[DFT (PBEsol)] TcN (Pm-3m) (remark: doubtful: it includes the strain energy of another functional's geometry): energy relative to the NiAs type structure = -89.22 meV/atom
[PET-OMat-S (machine-learned potential)] InGaAlAs3 (P3m1): energy of formation = -0.32 eV/atom
[SevenNet-0 (machine-learned potential)] CdGeSi2O7 (C2): energy of formation = -2.16 eV/atom
[DFT (PBE)] NaLiC2 (C2/c), +1.5% biaxial strain in the (001) plane, other dimensions held: mean distance to the nearest neighbour = 1.835 Å, shortest distance from Li to its first shell of neighbours = 2.227 Å, longest distance from Li to its first shell of neighbours = 2.425 Å
[DFT (PBEsol)] Li6CoMnN4 (I222), +1.5% biaxial strain in the (001) plane (remark: doubtful): density of states within about 0.4 eV of the Fermi level = 0.410 states/eV per atom, energy relative to the unstrained cell = 3.563 meV/atom, mean in-plane stress, positive in tension = 4.702 GPa
[PET-OMat-S (machine-learned potential)] ordered MnS0.5Se0.5 (C2/m), +1.6% uniaxial strain along [001]: energy relative to the unstrained cell = 0.724 meV/atom, uniaxial stress, positive in tension = 0.858 GPa
[PBE+D3(BJ)] Zr2SSe3 (P-3m1), P-3m1 order with 12% unlike pairs: density = 5.268 g/cm³, mean distance to the nearest neighbour = 2.654 Å, lattice constant a = 3.713 Å, lattice constant c = 23.83 Å
[MACE-MPA-0 (machine-learned potential)] wurtzite ZnO (P63mc), +1.6% uniaxial strain along [1-100], other dimensions held: energy relative to the unstrained cell = 1.838 meV/atom, uniaxial stress, positive in tension = 2.926 GPa
[DFT (PBEsol)] Au (Fm-3m): transverse speed of sound in a polycrystal = 1.129 km/s, elastic Debye temperature = 148.8 K; vs expt.: transverse speed of sound = 1.2 km/s (293 K, hard drawn), Debye temperature = 170 K (approximate)
[rev-vdW-DF2] GeBi3SbSe7 (P3m1): energy of formation = -0.35 eV/atom
[PET-OMat-S (machine-learned potential)] K4ZnAs2 (R-3m): volume = 37.6 Å³/atom; vs expt.: volume = 36.67 Å³/atom (293 K, diffraction)
[DFT (PBEsol)] Sn2CGe (Pmm2): density of states within about 0.2 eV of the Fermi level = 0.317 states/eV per atom, mean Fermi velocity = 7.417 10⁵ m/s
[DFT (PBE)] Hf3Zr2C2N3 (R3m): density of states within about 0.2 eV of the Fermi level = 0.239 states/eV per atom
[r2SCAN meta-GGA] BeCoCrO4 (Pnma): largest spin moment on one atom = 2.900 μB
[HSE06@PBE] Ca4Cl5F3 (P-43m): calculated smallest direct gap = 6.498 eV
[DFT (PBE)] Ruddlesden-Popper Ba2ZrO4 (I4/mmm), +1.5% uniaxial strain along [110]: energy relative to the unstrained cell = 1.708 meV/atom, uniaxial stress, positive in tension = 2.189 GPa